According to SCAN+rVV10, Zn4Pt4RhIr3Mg4 (P-43m, No. 215) has a volume of 13.8 Å^3/atom.
According to hybrid DFT (HSE06), Au3Sb (Pm-3m, No. 221) has a volume of 19.4 Å^3/atom.
At the DFT (r2SCAN) level, ScB4As5 (I-4, No. 82) shows a volume of 16.2 Å^3/atom.
According to hybrid DFT (HSE06), CsRb4CuSb2 (R-3m) has a volume of 41.5 Å^3/atom.
At the MACE-MPA-0 (machine-learned potential) level, wurtzite-kesterite ZnAg2SiS4 (+1% uniaxial strain along [001]) shows a volume of 21.5 Å^3/atom.
According to PET-OMAD-S (machine-learned potential), Sc2Ga3 (Immm) has a volume of 18.3 Å^3/atom.
At the hybrid DFT (HSE06) level, InTlNa2I4 (Imma, No. 74) shows a volume of 39.3 Å^3/atom.
According to MACE-MPA-0+D3(BJ) (machine-learned potential), C4Cl3CoO4Si (R3, No. 146) (at 4.5 GPa) has a volume of 14.9 Å^3/atom.
According to DFT-PBEsol, Au2SrGeS2Se2 (P1, No. 1) (remark: doubtful: it relaxed to a cell whose proportions differ from the given one's by over 8%) has a volume of 24.9 Å^3/atom.
According to hybrid DFT (HSE06), Ag2AlGaSe4 (I-4) has a volume of 24.9 Å^3/atom.
According to hybrid DFT (HSE06), wurtz-stannite Cu2MgSiSe4 (+0.5% uniaxial strain along [010]) has a volume of 22.3 Å^3/atom. In the lab, unstrained Cu2MgSiSe4 (Pmn21) shows a volume of 21.98 Å³/atom (293 K, diffraction).
According to DFT-PBEsol, Ga4NP2As (P3m1) (P3m1 order with 40% unlike pairs) has a volume of 18.5 Å^3/atom.
At the rVV10 level, ordered SnS1.5Te0.5 (P3m1, No. 156) shows a volume of 25.9 Å^3/atom.
According to PET-OMat-S (machine-learned potential), Se (selenium) (Pm-3m, No. 221) (at 1.5 GPa) has a volume of 22.2 Å^3/atom. When Se (P21/c) at ambient pressure is measured, the volume is 28.47 Å³/atom (173 K, diffraction).
At the hybrid DFT (HSE06) level, YPd2 (Fd-3m) shows a volume of 18.7 Å^3/atom.
According to r²SCAN+D3(BJ), VTi2S2Se4 (P3m1, No. 156) has a volume of 21.1 Å^3/atom.